DFT results

zinc blende gallium nitride by PET-OMAD-S (machine-learned potential) → shear modulus (Hill average) 100.0 GPa, Young's modulus (Hill average) 253.0 GPa, elastic constant C11 260.4 GPa, elastic constant C12 138.8 GPa, elastic constant C44 139.6 GPa, Poisson's ratio (Hill average) 0.265 [expt.: C11 285 GPa (4.7 K, picosecond acoustics); GaN (F-43m): Young's modulus 293 GPa (film, Berkovich nanoindentation), C12 149 GPa (film, 515 nm, 295 K, surface Brillouin scattering), C44 157.7 GPa (film, 515 nm, 295 K, surface Brillouin scattering); GaN (P63mc): shear modulus 118 GPa, Poisson's ratio 0.18 (single crystal, 298 K)]
KBaSb in F-43m, no. 216 by PET-MAD-S 1.6 (machine-learned potential) → shear modulus (Hill average) 11.12 GPa, Young's modulus (Hill average) 28.11 GPa, elastic constant C11 38.87 GPa, elastic constant C12 10.37 GPa, elastic constant C44 9.41 GPa, Poisson's ratio (Hill average) 0.264
Al7As6Sb in R3m by PET-OMAD-S+D3(BJ) (machine-learned potential) → shear modulus (Hill average) 33.85 GPa, Young's modulus (Hill average) 87.27 GPa, elastic constant C11 119.1 GPa, elastic constant C12 46.19 GPa, elastic constant C13 39.19 GPa, elastic constant C33 133.2 GPa
TiFe4Pd in F-43m, no. 216 by EAM (force field) → shear modulus (Hill average) 79.78 GPa, Young's modulus (Hill average) 210.3 GPa, elastic constant C11 283.7 GPa, elastic constant C12 146.8 GPa, elastic constant C44 88.38 GPa, Poisson's ratio (Hill average) 0.318
Cd3Zn2Se2Te3 in R3m, no. 160 by PET-OMAD-S (machine-learned potential) → shear modulus (Hill average) 16.89 GPa, Young's modulus (Hill average) 45.24 GPa, elastic constant C11 70.83 GPa, elastic constant C12 34.34 GPa, elastic constant C13 32.10 GPa, elastic constant C33 83.57 GPa
In2PSb in P3m1 by DFT (PBEsol) → shear modulus (Hill average) 22.97 GPa, Young's modulus (Hill average) 59.98 GPa, elastic constant C11 82.75 GPa, elastic constant C12 39.25 GPa, elastic constant C13 29.24 GPa, elastic constant C33 102.8 GPa
BaRaCaSeO6 in F-43m, no. 216 by PBEsol+D3(BJ) → shear modulus (Hill average) 75.99 GPa, Young's modulus (Hill average) 190.3 GPa, elastic constant C11 235.4 GPa, elastic constant C12 74.20 GPa, elastic constant C44 73.08 GPa
Sr2LuWO6 in C2/m, no. 12 by PET-OMAD-S (machine-learned potential) → shear modulus (Hill average) 46.39 GPa, Young's modulus (Hill average) 124.9 GPa, Poisson's ratio (Hill average) 0.346, longitudinal speed of sound in a polycrystal 5.052 km/s, transverse speed of sound in a polycrystal 2.450 km/s, elastic Debye temperature 343.9 K